HfSiO<sub>4</sub> (space group P2, #3), -2.25% axial strain along [010] at fixed cross-section
functional: DFT (PBE)
effective mass of electrons: 0.59 mₑ

La<sub>3</sub>NbO<sub>7</sub> (space group Cmcm, #63), ε_[100] = +1.2%, uniaxial
functional: DFT (PBEsol)
remark: doubtful
effective mass of electrons: 1.49 mₑ

HfZrO<sub>3</sub>Se (space group Pmm2, #25)
functional: DFT (PBE)
remark: doubtful: it relaxed to a cell whose proportions differ from the given one's by over 8%
effective mass of electrons: 0.82 mₑ

ZnAl2O4 spinel (space group Fd-3m)
functional: DFT (PBEsol)
effective mass of electrons: 0.33 mₑ

Sb<sub>2</sub>O<sub>5</sub> (space group P2<sub>1</sub>/c, #14), (100) plane strained biaxially by +1.6%, remaining dimensions unchanged
functional: DFT (r2SCAN)
effective mass of electrons: 0.24 mₑ

CuGaSSe (space group Cc, #9)
functional: DFT (r2SCAN)
effective mass of electrons: 0.10 mₑ

YGaAl<sub>4</sub>N<sub>6</sub> (space group Cm, #8), at the lattice parameters of ScGaAl<sub>4</sub>N<sub>6</sub>
functional: revPBE
effective mass of electrons: 0.30 mₑ

TaSbO<sub>5</sub> (space group Amm2, #38)
functional: DFT (PBE)
effective mass of electrons: 0.46 mₑ

Ga<sub>3</sub>AlAs<sub>4</sub> (space group Cm, #8), ε_[001] = +4.5%, uniaxial
functional: DFT (PBE)
effective mass of electrons: 0.04 mₑ

KAuO<sub>2</sub> (space group Cmcm, #63)
functional: DFT (PBE)
remark: doubtful: the k-points may have missed a band edge, or a crossing of bands
effective mass of electrons: 1.25 mₑ

PtPdSe<sub>3</sub>S (space group P2<sub>1</sub>, #4)
functional: rev-vdW-DF2
effective mass of electrons: 0.42 mₑ

Cu2O (space group Pn-3m)
functional: DFT (PBEsol)
effective mass of electrons: 0.96 mₑ
experimental value: electron mass 0.99 m_e (cuprite)